Computed values

compound; space group; system; expt.; functional; remark; magnetic moment [μB per atom]
Pt-Co-Ni compound Pt2CoNi; I-4m2; -; -; SCAN; -; 0.87
Hf-Mn compound HfMn; P-6m2; -; -; DFT-LDA; -; 0.00
Fe-Co-Pt-Ni compound FeCoPtNi; Pmmm; -2% strain applied along the [010] axis; unstrained Fe0.25Co0.25Ni0.25Pt0.25 (alloy, Fm-3m): saturation moment per atom = 1.464 μB (magnetization isotherm at 50 K); DFT-LDA; -; 1.32
KLaMoO4 (potassium lanthanum molybdenum oxide); I4mm; -; -; rSCAN; -; 0.25
RhCu; Pmma; +2.4% uniaxial strain along [010]; -; PBE+D2; -; 0.30
BaPbRu2O6 (barium lead ruthenium oxide); Imm2; -; -; DFT-LDA; -; 0.22
Ir; Im-3m; -; -; r2SCAN meta-GGA; doubtful; 0.77
Ag2GaFeTe4 (silver gallium iron telluride); I-4; -; -; BLYP; -; 0.44
BaMnGe; P4/nmm; -; -; DFT-LDA; -; 0.00
Co-Ni-Cu compound Co2Ni3Cu2; R3m; -; -; AM05; -; 0.72
wüstite (iron(II) oxide); -; biaxially strained by +1.6% in the (111) plane; -; WC; -; 2.00
CoPtAl2; Fm-3m; on the lattice of CoNiAl2; -; DFT (PBEsol); -; 0.22
CrNiAs (chromium nickel arsenide); P-62m; shear strain of +4.5% between the [11-20] and [1-100] directions; unstrained CrNiAs (P-62m): saturation moment per atom = 0.3713 μB (powder, 4.2 K, SQUID magnetometry); revPBE; -; 1.05
Sr2CuSbO6; Fm-3m; -1% strain applied along the [001] axis; -; PBE+D3; -; 0.19
manganese diboride; P6/mmm; +3% equibiaxial strain in (0001), other strain components zero; unstrained MnB2 (AlB2 type, P6/mmm): saturation moment per atom = 0.0633 μB; DFT-LDA; -; 0.00
Mn-Ni-Zn compound Mn2NiZn; P4/mmm; +1% strain applied along the [100] axis; -; DFT (PBEsol); -; 1.89
iron(III) tantalate; P21/c; +2.4% strain applied along the [100] axis; -; DFT (PBE); -; 0.00
Sn2CrMoTe6 (tin chromium molybdenum telluride); -; atomically thin sheet; -; DFT (PBE); -; 0.60
CdCoCl4; C2/m; -1.2% biaxial strain in the (100) plane; -; rev-vdW-DF2; -; 0.50
Mn3Sn; P63/mmc; spins ferromagnetic; -; DFT (PBE); -; 1.31
CuSn3O4 (copper tin oxide); -; atomically thin sheet, +3% in-plane uniaxial strain perpendicular to the shortest lattice vector; -; DFT (PBEsol); doubtful; 0.06
Ru-Rh-Co compound RuRhCo2; C2/m; -; -; DFT (PBE); -; 0.75
Li3SbNi2O6; C2/m; C2/m ordering, 67% unlike pairs; -; DFT (PBEsol); -; 0.33
L12 PdFe3; Pm-3m; ferromagnetic order; -; DFT-LDA; -; 2.11
Fe-Rh compound Fe3Rh; R-3m; -; Fe0.75Rh0.25 (alloy): saturation moment per atom = 2.39 μB (0 K); DFT (PBEsol); -; 2.06
β-copper pyrophosphate; C2/m; biaxially strained by -1% in the (100) plane; -; DFT (PBEsol); not the ground state; 0.17
WCrSiN; Pmm2; at the lattice parameters of WMoSiN; -; r²SCAN+rVV10; -; 0.46
VWSSe3; P3m1; biaxially strained by +3% in the (0001) plane; -; r2SCAN meta-GGA; -; 0.17
Co2PtNi; Cmmm; -; -; DFT-LDA; -; 1.09
åkermanite-type Sr2FeSi2O7; -; -; -; r2SCAN meta-GGA; -; 0.00
MnCo2Ge (manganese cobalt germanide); Fm-3m; -; saturation moment per atom = 1.278 μB (saturation magnetisation); PW91; -; 1.25
awaruite (Ni3Fe); -; -; saturation moment per atom = 1.2 μB (Cu3Au type, 0 K, ordered state); BLYP; -; 1.16